Calculations on a sheet of Mo2Se2TeS (+3% biaxial strain in its plane) with LDA (VWN) yield a calculated electronic band gap of 0.00 eV.
With revTPSS, we obtain for Ga2TeS [P4/mmm, #123] (pressurized to 1 GPa) a calculated electronic band gap of 0.00 eV.
With GFN1-xTB (tight binding), we obtain for SnSi5Ge6 [P-4m2, #115] (+1.12% shear, axes [110] and [001]) a calculated electronic band gap of 0.27 eV.
With r2SCAN0, we obtain for TiSnPb2O6 [Fm-3m, #225] (-2.25% biaxial strain parallel to (001), zero out-of-plane strain) a calculated electronic band gap of 5.32 eV.
Calculations on LiK3O2 [Pn-3m, #224] (pressurized to 4 GPa) with HSE yield a calculated electronic band gap of 3.25 eV.
In experiments on GaSb (F-43m), the band gap is 0.72 eV (zinc blende, 300 K, optical absorption). Calculations on zinc-blende GaSb [F-43m, #216] with revPBE (remark: doubtful: the gap is so narrow that the bands may be crossed or inverted) yield a calculated electronic band gap of 0.04 eV.
With GGA-PBEsol, we obtain for BiCuRhLi [F-43m, #216] (fixed LiRhPdBi cell) a calculated electronic band gap of 0.00 eV.
Calculations on Ru3Co [Pmm2] with revTPSS yield a calculated electronic band gap of 0.00 eV.
With HSE, we obtain for CuAgO [Cmme, #67] ([001] axis strained uniaxially by +3.6%) a calculated electronic band gap of 1.48 eV.
Calculations on TaNbO5 [P2/m] with HSE yield a calculated electronic band gap of 3.09 eV.
With GGA-PBE, we obtain for Ni3Fe2Mn [P2/m, #10] a calculated electronic band gap of 0.00 eV.
With GGA-PBEsol, we obtain for MnFe3B4 [Pm] (+1% biaxial strain in the (001) plane) a calculated electronic band gap of 0.00 eV.
Calculations on SnPtTi [F-43m, #216] (fixed TiPtGe cell) with GW (G₀W₀@PBE) yield a calculated electronic band gap of 1.19 eV.
When ZnCdSe2 (alloy, F-43m) is measured, the band gap is 2.1 eV (experimental value quoted from Adachi's 2009 compilation). Calculations on ZnCdSe2 [P3m1, #156] with r²SCAN yield a calculated electronic band gap of 1.28 eV.
Experiment gives unstrained ScTlS2 (P63/mmc) a band gap of 1.51 eV (optical). With HSE, we obtain for ScTlS2 [P63/mmc] (-2% biaxial strain in the (10-10) plane) a calculated electronic band gap of 1.40 eV.
Calculations on Cs5Cl4I [P4/mmm] with HSE03 yield a calculated electronic band gap of 4.84 eV.
With HSE, we obtain for ScSbSe2Te [R3m] a calculated electronic band gap of 0.75 eV.
With GGA-PBE, we obtain for a sheet of Au3Ga3Se4Te2 a calculated electronic band gap of 0.00 eV.
Measurements on CuBS2 (I-42d) find an optical gap of 3.61 eV (at an unstated temperature, by diffuse reflectance, on a powder). Calculations on CuBS2 [I-42d, #122] ((001) biaxial strain, ε = +2.4%) with HSE yield a calculated electronic band gap of 2.57 eV.
With HSE06@PBE, we obtain for AlIn2N3 [P3m1, #156] ((0001) biaxial strain, ε = -2%) a calculated electronic band gap of 1.16 eV.
With rSCAN, we obtain for In2WB2 [Imm2, #44] a calculated electronic band gap of 0.00 eV.
With AM05, we obtain for Mn3FePd3Ni [Imm2] (-1.5% uniaxial strain along [100]) (remark: not the ground state) a calculated electronic band gap of 0.00 eV.
With GGA-PBEsol, we obtain for InTaC2 [P63mc] a calculated electronic band gap of 0.59 eV.
With DFT-LDA, we obtain for InB4P5 [R3m] a calculated electronic band gap of 0.00 eV.
With r²SCAN, we obtain for Ga3As2Sb [I-4m2] a calculated electronic band gap of 0.43 eV.
Experimentally, PbS0.5Se0.5 (alloy, Fm-3m) has a band gap of 0.33 eV (300 K). With r²SCAN, we obtain for Pb2SSe [R-3m, #166] a calculated electronic band gap of 0.68 eV.
Calculations on CoO [I-4m2, #119] (+1.2% shear, axes [110] and [001]) with PBEsol+U yield a calculated electronic band gap of 0.52 eV.
With vdW-DF-cx, we obtain for VTaSe5 [I4mm, #107] (pressurized to 1.5 GPa) a calculated electronic band gap of 0.00 eV.
Calculations on Sn2InLiO6 [Pmm2, #25] with WC yield a calculated electronic band gap of 0.91 eV.
With GGA-PBE, we obtain for YLaO3 [P3m1, #156] ((10-10) biaxial strain, ε = +0.75%) a calculated electronic band gap of 4.03 eV.
Calculations on ZrSn3S8 [R-3m] (+1.6% uniaxial strain along [0001]) with r2SCAN+D3(BJ)-ATM yield a calculated electronic band gap of 0.94 eV.
Calculations on Y3LaO6 [Cm, #8] with HSE06@PBE yield a calculated electronic band gap of 5.89 eV.